Computed values

r2SCANh gives CuPdF4 (Cc) a computed band gap of 2.20 eV.

r2SCAN+rVV10, at 300 K with vibrations predicts that CsVN2 (Fd-3m) has a vibrationally corrected r²SCAN volume at room temperature of 17.91 Å^3/atom.

diffusion Monte Carlo on cohesion (with LDA's fixed nodes) predicts that Y3SiTe6 (P2/m) has a DMC atomization energy per atom of 4.56 eV atom⁻¹.

r2SCAN+U predicts that Ca2MnO3 (P-3m1) has a computed smallest direct gap of 3.35 eV.

r2SCAN+rVV10 predicts that Rb2SrV4O12 (P4/mmm) has a cell volume per atom of 17.8 Å^3/atom.

r2SCAN+rVV10 predicts that VO2(OH) (P212121) has a cell volume per atom of 10.7 Å^3/atom.

r2SCAN+rVV10 gives AgSbP2S6 (P-31c) a crystal density of 3.56 g/cm³ and a cohesive energy E_c of 3.44 eV atom⁻¹.

hybrid DFT (HSE06) gives RbScCrF6 (P4mm) a spin-alignment-induced bandgap narrowing in HSE06 of 0.37 eV and a HSE06 band gap in the ferromagnetic state of 3.49 eV.

r2SCAN+rVV10 gives Bi2WO6 (Aea2) a net spin moment of 0.00 Bohr magnetons per atom.

DFT-PBE gives Lu2TeO6 (P42/mnm) a heat of formation of -2.43 eV atom⁻¹.

In experiments on CrVO4 (Cmcm), the optical gap is 2.62 eV (from a Tauc plot for direct transitions, at room temperature, by optical absorption, on a pressed polycrystalline pellet). r2SCAN+U gives CrVO4 (C2) a computed band gap of 2.35 eV.

hybrid DFT (HSE06) gives LiAuBr4 (P-42c) a computed band gap of 2.17 eV.

As measured, Li2HgSnSe4 (Pmn21) has a band gap of 1.93 eV (single crystal). hybrid DFT (HSE06) gives Li2HgSnSe4 (I-42m) a computed smallest direct gap of 1.78 eV.

DFT (r2SCAN) predicts that Na2WTcO6 (P21/c) has a cell volume per atom of 11.3 Å^3/atom.

DFT (r2SCAN) predicts that CsIr2SnSb (I4mm) has a net spin moment of 0.00 Bohr magnetons per atom.

DFT (r2SCAN) gives Th2SnN2Br (I4/mmm) an elastic shear modulus of 36 GPa and an elastic modulus (E) of 91 GPa.